First-principles data

tetragonal BaBiO2Br in I4mm, No. 107 was studied in PBE+D3(BJ), where its calculated smallest direct gap equals 2.050 eV.

Within r2SCAN, MgZn4S5 in R3m (-3.6% uniaxial strain along [11-20]) is found to have a calculated smallest direct gap of 2.712 eV.

Within PW91, fluorite CaF2 is found to have a calculated smallest direct gap of 7.418 eV. Experimentally, it has a smallest direct gap of 11.7 eV (fluorite, single crystal, Γ15-Γ1 interband transition, above exciton peak, reflection spectra).

Within PBE+D3, hexagonal Na2SeO in P-6m2, No. 187 (pressurized to 5 GPa) is found to have a calculated smallest direct gap of 0.293 eV.

Within GLLB-SC, orthorhombic InOF in Fddd, No. 70 ((010) plane strained biaxially by +0.75%) is found to have a calculated smallest direct gap of 3.151 eV.

Within PBE, trigonal ScCuTe2 in P3m1, No. 156 (-1% [11-20] uniaxial strain) is found to have a calculated smallest direct gap of 0.672 eV.

Within HSE06@PBE, monoclinic WSTe in Pm, No. 6 is found to have a calculated smallest direct gap of 1.181 eV.

Within HSE06, a sheet of In2ScSbSe2Te4 is found to have a calculated smallest direct gap of 1.019 eV.

γ-CuBr ((111) plane strained biaxially by -1%) was studied in GW (G0W0@PBE), where its calculated smallest direct gap equals 1.252 eV. In the lab, unstrained CuBr (zinc blende, F-43m) shows a band gap of 3.05 eV (298 K).

alpha-Si3N4 in P31c (+3% shear strain between [11-20] and [0001]) was studied in GFN1-xTB (tight binding), where its calculated smallest direct gap equals 5.154 eV. Experiment gives unstrained Si3N4 (P31c) an optical gap of 5.6 eV (powder, diffuse reflectance edge).

tetragonal ZrO2 in P42/nmc, No. 137 ([001] axis strained by +2%, remaining dimensions unchanged) was studied in HSE06@PBE, where its calculated smallest direct gap equals 6.231 eV. When ZrO2 (tetragonal, P42/nmc) is measured, the smallest direct gap is 5.87 eV (film, nanostructure, 5 nm layers in Al2O3 nanolaminate, Al2O3 absorption subtracted, optical transmission and reflection).

Within HSE06, Mg3ZnO4 in P4/mmm (at 5 GPa) is found to have a calculated smallest direct gap of 5.582 eV.

vacancy-ordered double perovskite Cs2PtCl6 (biaxially strained by +1.5% in the (001) plane, cell otherwise fixed) was studied in GLLB-SC, where its calculated smallest direct gap equals 3.655 eV. Experimentally, unstrained Cs2PtCl6 (Fm-3m) has an optical gap of 2.16 eV (powder).

alpha-GaPO4 in P3121, No. 152 was studied in HSE06@PBE, where its calculated smallest direct gap equals 6.446 eV. Measurements on it find a band gap of 7.1 eV.

tetragonal PbTiO3 in P4mm (+3% biaxial strain in the (110) plane) was studied in GW (G0W0@LDA), where its calculated smallest direct gap equals 3.855 eV.

Within PBE+rVV10L, tetragonal CaZnF4 in I41/amd, No. 141 is found to have a calculated smallest direct gap of 4.372 eV.